Within GGA-PBEsol, Al$_{4}$NiCoRu$_{2}$ in P4mm is found to have a c$_{33}$ of 337.7 GPa, a c$_{44}$ of 124.8 GPa, a polycrystalline Poisson's ratio ν (Hill average) of 0.267, a polycrystalline P-wave velocity of 6.920 km s⁻¹, a polycrystalline shear wave velocity of 3.899 km s⁻¹ and a Θ$_{D}$ (elastic) of 557.9 K. Within MACE-MPA-0 (machine-learned potential), RuCoSc$_{10}$ in P$\bar{1}$ is found to have a minimum optical phonon frequency ω$_{min}$ at the Γ point (imaginary modes negative) of 96.37 cm^-1. Within rMS-RPBEl, CoTaTi in Fmmm (biaxial ε$_{∥}$ = +1.5%, (010) plane) is found to have an electronic density of states near the Fermi level (within about 0.2 eV) of 1.111 states/eV per atom. Zn$_{3}$Pd$_{2}$Ce in P6/mmm was studied in GGA-PBEsol, where its formation enthalpy equals -0.53 eV per atom. Within r2SCAN+D3(BJ), C18H24N2O4 in P-1 (at 2 GPa) (remark: doubtful) is found to have a hole effective mass m$_{h}$* harmonically averaged over directions of 1.353 m₀. Within WC, Cu$_{3}$P in Pm$\bar{3}$m is found to have a formation enthalpy of 0.34 eV per atom. In experiments on Cu3P (hexagonal, P63cm), the formation enthalpy is -151 kJ/mol, or -0.3913 eV/atom (298 K). Pd$_{4}$Pt$_{3}$Fe$_{4}$Mn in Pmmm (+3% shear, axes [100] and [010]) was studied in GGA-PBEsol (remark: not the ground state), where its electronic density of states near the Fermi level (within about 0.4 eV) equals 0.922 states/eV per atom, its spin polarization around the Fermi energy equals -39.52 %, its largest single-site spin moment (m$_{max}$) equals 3.591 μ_B, its strain-induced change in total energy equals 5.087 meV/atom and its shear stress equals 3.873 GPa. Nb6AlSnC2 in Fm-3m was studied in GGA-PBEsol, where its bulk modulus equals 201 GPa. Within HSE, Pt$_{3}$Si in Pm$\bar{3}$m is found to have an average volume per atom of 14.5 Å³/atom. Within r²SCAN, RuTa in P4/mmm (pressurized to 12 GPa) is found to have an average volume per atom of 15.2 Å³/atom. Measurements on RuTa (P4/mmm) at ambient pressure find a volume of 15.96 Å³/atom (diffraction). Within HSE03, wurtzite HgSe is found to have a theoretical band gap of 0.00 eV. In the lab, HgSe (F-43m) shows a band gap of 0.0 eV (zero-gap material). Within GGA-PBEsol, rutile VO2 in P42/mnm is found to have an average volume per atom of 9.6 Å³/atom. Measurements on VO2 (P42/mnm) find a volume of 9.77 Å³/atom (diffraction).